Computed values

| Formula | Symmetry | System | Method | Remark | Result | expt. |
|---|---|---|---|---|---|---|
| Ir3H8 | Pm-3m, #221 | - | r²SCAN | - | formation energy from the elements 0.20 eV atom⁻¹ | - |
| inverse trirutile Mn2TeO6 | P4_2/mnm, #136 | - | r²SCAN | - | magnetization M 0.00 μB per atom | - |
| Mo4CrB14 | R-3m, #166 | - | GGA-PBE | - | formation energy from the elements -0.31 eV atom⁻¹ | - |
| α-TeO2 | - | - | r2SCAN+U | - | cell volume per atom 15.1 Å3/atom | volume 14.70 Å³/atom (diffraction) |
| SrCaPb | Pnma, #62 | - | GGA-PBE | - | magnetization M 0.00 μB per atom | - |
| PbZrF8 | P-1, #2 | - | r2SCAN+rVV10 | - | formation energy from the elements -3.08 eV atom⁻¹ | - |
| Hg3Te2I2 | Pmmn, #59 | no spin | r2SCAN+rVV10 | - | calculated E_gap 1.46 eV | Hg3Te2I2 (monoclinic, C2/c): band gap 2.1 eV |
| K3Mn2F7 | I4/mmm, #139 | - | HSE | - | calculated minimum direct energy gap 5.00 eV | - |
| RbMn4AsS3 | Amm2 | - | HSE | - | calculated E_gap 2.21 eV | - |
| MnScF6 | P4/m, #83 | - | r2SCAN+U | - | max. atomic moment 3.29 μB; magnetization 0.00 T; E(lowest non-FM order) − E(FM) -54 meV per magnetic atom | - |
| FeTeSe | P2_13, #198 | - | r²SCAN | - | max. atomic moment 3.25 μB; magnetization 0.00 T; E(lowest non-FM order) − E(FM) -43 meV per magnetic atom | - |
| BeAl2O4 | Fd-3m, #227 | - | GGA-PBE | - | bulk modulus B 205 GPa | BeAl2O4 (Pnma): bulk modulus 240 GPa (single crystal, aggregate average of measured single-crystal elastic constants) |
| CoF4 | I4_1md, #109 | - | HSE | - | calculated E_gap 3.18 eV | - |
| TiRuO4 | Cmmm, #65 | - | r²SCAN | - | formation energy from the elements -2.20 eV atom⁻¹ | - |
| EuPdAu4 | R3m | - | r²SCAN | - | max. atomic moment 6.76 μB; magnetization 0.68 T; absolute spin polarisation at the Fermi level 59 %; E(lowest non-FM order) − E(FM) 4 meV per magnetic atom | - |
| NaCaYF6 | P3, #143 | - | HSE | - | calculated minimum direct energy gap 9.82 eV; density 3.99 g cm⁻³; energy relative to competing phases 0 meV per atom | - |
| Tc2Al5 | C2/m, #12 | - | r²SCAN | the magnetic order is undecided | max. atomic moment 0.43 μB; magnetization 0.11 T; absolute spin polarisation at the Fermi level 75 %; E(lowest non-FM order) − E(FM) 1 meV per magnetic atom | - |
| FeSbO4 | Pnc2, #30 | - | r2SCAN+rVV10 | - | max. atomic moment 3.84 μB; magnetization 0.00 T; E(lowest non-FM order) − E(FM) -125 meV per magnetic atom | - |
| Mg3BN3 | P-6m2 | - | r²SCAN | - | calculated E_gap 1.85 eV | - |
| NaLi2MoF6 | R3 | gap: HSE06, wavelength: 589, thickness: 500 | r2SCAN+U with independent particles and HSE06's gap, at long wavelengths | - | static refractive index in the independent-particle approximation 1.49; long-wavelength birefringence in the independent-particle approximation 0.004 | - |
| Na3W2Mo2O13 | I4/mmm | - | r²SCAN | - | density 5.66 g cm⁻³; energy relative to competing phases 39 meV per atom; cohesive energy (E_coh) 5.59 eV atom⁻¹; density of states at the Fermi level 0.06 per eV per atom | - |
| CoVO4 | I4/mmm, #139 | - | r2SCAN+U | - | formation energy from the elements -1.64 eV atom⁻¹ | - |
| RbRuOF4 | C2/m, #12 | - | r2SCAN+rVV10 | - | density 4.57 g cm⁻³; energy relative to competing phases 2 meV per atom; cohesive energy (E_coh) 4.22 eV atom⁻¹ | - |
| LiNiO2 | P21/c | - | r2SCAN+U | - | formation energy from the elements -1.51 eV atom⁻¹ | LiNiO2 (R-3m): formation enthalpy -593.2 kJ/mol (powder, 298 K, high-temperature oxide melt drop solution calorimetry) |